{"compound": "Ho2S", "space_group": "Pnma", "method": "DFT-r2SCAN", "formation energy [eV per atom]": -1.46}
{"compound": "(110) monoclinic copper germanium sulfide surface", "method": "r2SCAN+rVV10", "surface energy [J/m²]": 0.61}
{"compound": "L10 MnRh", "space_group": "P4/mmm", "method": "DFT-r2SCAN", "remark": "the magnetic order is undecided", "largest atomic moment [μB]": 3.88, "magnetisation [T]": 0.00, "size of the spin polarisation at Fermi level [%]": 0.00, "lead of parallel spins over the best other order [meV per magnetic atom]": -2, "observed": "ordered moment = 2.3 μB (tetragonal CuAu (L1_0) type, for Mn, 77 K, neutron diffraction)"}
{"compound": "chalcopyrite BeGeP2", "method": "optB86b-vdW", "density [g/cm³]": 3.40, "energy above competing phases [meV/atom]": -30}
{"compound": "LaZrPd6", "space_group": "P4/mmm", "method": "DFT-r2SCAN", "calculated band gap [eV]": 0.00}
{"compound": "KY(SeO3)2", "space_group": "Pnma", "system": "(102) surface", "method": "DFT-r2SCAN", "surface energy [J/m²]": 0.41}
{"compound": "Ti4Al5", "space_group": "I4/mmm", "system": "(110) surface", "method": "DFT-r2SCAN", "work function [eV]": 4.41}
{"compound": "GdNiC2", "space_group": "Amm2", "method": "DFT-r2SCAN", "volume [Å³ per atom]": 12.4}
{"compound": "AsTeSe", "space_group": "C2/m", "method": "HSE06+D3", "calculated least direct gap [eV]": 0.25, "density [g/cm³]": 6.02, "energy above competing phases [meV/atom]": 49}
{"compound": "Ba2AuIn5", "space_group": "Cmcm", "method": "DFT-r2SCAN", "bulk modulus [GPa]": 41}
{"compound": "MgBe2N2", "space_group": "I4/mcm", "system": "(001) surface", "method": "r2SCAN+rVV10", "surface energy [J/m²]": 0.71}
{"compound": "Y3Ru", "space_group": "Pnma", "method": "DFT-r2SCAN", "magnetic moment [μB per atom]": 0.00}
{"compound": "(112) NiZnAl4 surface", "space_group": "I41/amd", "system": "spin polarisation off", "method": "DFT-r2SCAN", "surface energy [J/m²]": 1.33}
{"compound": "Ta4Ru", "space_group": "I4/m", "system": "(310) surface", "method": "DFT-r2SCAN", "surface energy [J/m²]": 2.70}
{"compound": "Ga2Te3 (digallium tritelluride)", "space_group": "Cc", "method": "PBEsol, with the gap widened to HSE06's", "electronic permittivity with the gap widened to HSE06's": 9.9, "static permittivity with the gap widened to HSE06's": 13.8}
{"compound": "In2SnSe", "space_group": "I-42d", "method": "Boltzmann equation in r2SCAN", "share of the lattice thermal conductivity that is tunnelling between modes at 300 K by the Boltzmann equation in r2SCAN [%]": 2.73, "mean width of the phonons, as a share of their frequency, at 300 K by the Boltzmann equation in r2SCAN [%]": 2.05}
{"compound": "ScZrPt6", "space_group": "P4/mmm", "method": "DFT-r2SCAN", "shear modulus [GPa]": 103, "Young's modulus [GPa]": 268}
{"compound": "BiO2 (bismuth tetroxide)", "space_group": "C2/c", "method": "DFT-r2SCAN", "formation energy [eV per atom]": -1.10}
{"compound": "MgGa2S4 (magnesium thiogallate)", "space_group": "R-3m", "method": "r2SCAN+rVV10", "volume [Å³ per atom]": 20.6, "observed": "MgGa2S4 (C2/c): volume = 20.81 Å³/atom (diffraction)"}
{"compound": "BiMg2O2(PO4)", "space_group": "Cmcm", "method": "DFT-r2SCAN", "formation energy [eV per atom]": -2.50}
{"compound": "NaAlSe2", "space_group": "I4/mcm", "system": "element: Na", "method": "r2SCAN, harmonic", "lowest optical phonon at Γ (negative if imaginary) by r2SCAN [cm⁻¹]": 63, "highest phonon at Γ without the LO shift by r2SCAN [cm⁻¹]": 411, "lowest phonon among the waves that double the cell (negative if imaginary) by r2SCAN [cm⁻¹]": 40, "most imaginary phonon (negative, or 0 if there is none) by r2SCAN [cm⁻¹]": 0, "top of the phonon spectrum by r2SCAN [cm⁻¹]": 441, "mean phonon frequency by r2SCAN [cm⁻¹]": 171}
{"compound": "Ba2VO4", "space_group": "P21/c", "method": "DFT-r2SCAN", "shear modulus [GPa]": 33, "Young's modulus [GPa]": 85}
{"compound": "ZnSc2Se4", "space_group": "Fd-3m", "method": "Boltzmann equation in r2SCAN+rVV10", "share of the lattice thermal conductivity that is tunnelling between modes at 300 K by the Boltzmann equation in r2SCAN [%]": 3.57, "ratio of the best direction's lattice thermal conductivity to the worst's at 300 K by the Boltzmann equation in r2SCAN": 1.00, "lattice thermal conductivity in its worst direction at 300 K by the Boltzmann equation in r2SCAN [W/(m K)]": 6.84, "mean width of the phonons, as a share of their frequency, at 300 K by the Boltzmann equation in r2SCAN [%]": 1.29, "mean lattice thermal conductivity at 300 K by the Boltzmann equation in r2SCAN [W/(m K)]": 6.84}
{"compound": "Li2GeS3", "space_group": "Cmc21", "method": "DFT-HSE06", "calculated band gap [eV]": 3.51}